DFT results

Calculations on a 2D form of S1 Se1 Si1 (space group P3m1) (thickness 1 layer) with HSE03 yield a computed smallest direct gap of 2.027 eV.

Calculations on the (110) facet of Co1 Ge1 Ni1 Si1 (space group Pmm2) (film thickness 8.9 Å) with DFT-PBEsol yield a mean distance to the nearest neighbour of 2.314 Å, a distance between the film's outermost nuclei of 7.096 Å and a shortest distance between two atoms of 2.266 Å.

With DFT-r2SCAN, we obtain for MgCd2ZnO4 (space group Pm) a computed widest gap near the Fermi level of 0.979 eV and a computed gap between filled and empty levels of 0.979 eV.

With SevenNet-0 (machine-learned potential), we obtain for Al4 As3 B1 Sb2 (space group Imm2) a volume of 23 Å³/atom.

With HSEsol, we obtain for the (110) facet of chalcopyrite CGSe (space group I-42d) (film thickness 8.0 Å) an electron affinity of 4.0 eV. Experimentally, CuGaSe2 (I-42d) has an electron affinity of 4 eV.

Calculations on a Ni-on-Ag substitution in Ag1 Co1 (space group R-3m) (1/16 substitution) with DFT-PBEsol yield a lattice constant a of 2.661 Å, a lattice constant c of 13.23 Å, a mean distance from the doped site to its 12 nearest neighbours of 2.601 Å and a change in volume per atom of -1.490 %.

Calculations on Ge3 S6 Se2 Sn1 (space group P1) with PBE0@PBE yield a computed band gap of 3.7 eV.

With DFT-PBE, we obtain for the (100) facet of manganese monoarsenide (space group Pnma) (film thickness 10.8 Å) (remark: doubtful: it includes the strain energy of another functional's geometry) a surface energy of 1.5 J/m2.

Calculations on a neutral Ti vacancy in TiPtSe4 (space group P-3m1) (36-atom cell, from the pure elements) with PET-OMAD-S (machine-learned potential) (remark: doubtful: it includes the strain energy of another functional's geometry) yield a formation energy of 5.5 eV.

With DFT-PBEsol, we obtain for a 2D form of Nb1 Se6 Y1 (remark: doubtful) a work function of 5.5 eV.

Calculations on a 2D form of scandium trichloride (space group R-3) (3-layer) with DFT-HSE06 yield a computed band gap of 5.3 eV.

With DFT-PBE, we obtain for the (001) surface of pyrite-type NiAs2 (space group Pa-3) (5.8 Å film) a computed band gap of 0.0 eV. In the lab, bulk NiAs2 (β, rammelsbergite, marcasite type, Pnnm) shows a band gap of 0.05 eV (ceramic, thermal gap, approximate, from data at 400-500 K, resistivity vs temperature).

Calculations on a 2D form of Sb2 Se1 Te2 (space group R3m) (3-layer) with DFT (LDA) yield a cleavage energy of 0.4 J/m2.

Calculations on FeNiCu (space group P3m1) with DFT-PBEsol yield a lattice constant a of 2.483 Å, a lattice constant c of 6.151 Å, a density of 9.007 g/cm³, a mean distance to the nearest neighbour of 2.458 Å and a shortest distance between two atoms of 2.446 Å.

Calculations on the (110) facet of rock-salt indium mononitride (space group Fm-3m) (film thickness 10.0 Å) with DFT (LDA) yield a work function of 4.8 eV.

Calculations on ordered Ga₀.₅Al₀.₅Sb (space group Cm) with PBE+D3(BJ) yield a mean electron effective mass of 0.05 m_e.

Calculations on a neutral Ge antisite on the N site (site 2 of 4) in Ge1 Mg2 N4 Si1 (space group Pc) (cell size N_atoms = 32) with DFT-PBE yield a net spin moment of the cell of 1 μB and a largest spin moment on one atom of 0.308 μB.

With DFT-PBE, we obtain for the (110) facet of L10 NiFe (film thickness 7.0 Å) a work function of 4.3 eV.

With DFT-HSE06, we obtain for Ga1 In1 O6 Sc2 (space group P-3m1) a computed widest gap near the Fermi level of 3.511 eV and a computed gap between filled and empty levels of 3.511 eV.

Calculations on hcp Ge (space group P63/mmc) with DFT-r2SCAN yield a volume of 19 Å³/atom. Experiment gives Ge (Fd-3m) a volume of 22.63 Å³/atom (diffraction).

With MACE-MPA-0+D3(BJ) (machine-learned potential), we obtain for SnGeO4 (space group P21/m) (remark: doubtful) a volume of 12 Å³/atom.

Calculations on a 2D form of ordered SnS₀.₅Se₁.₅ (space group C2/m) (thickness 1 layer) with rSCAN yield a hole mass (harmonic mean over directions) of 0.359 m_e.

Calculations on C2 Hf1 N2 Zr3 (space group Cm) with DFT-PBEsol yield a density of states within about 0.4 eV of the Fermi level of 0.251 states/eV per atom.

With PBE+D3(BJ), we obtain for a neutral Se antisite on the Mo site (site 2 of 3) in ordered MoS₀.₅Se₁.₅ (space group P-6m2) (supercell size: 36 atoms, reference: pure elements) a formation energy of 5.1 eV.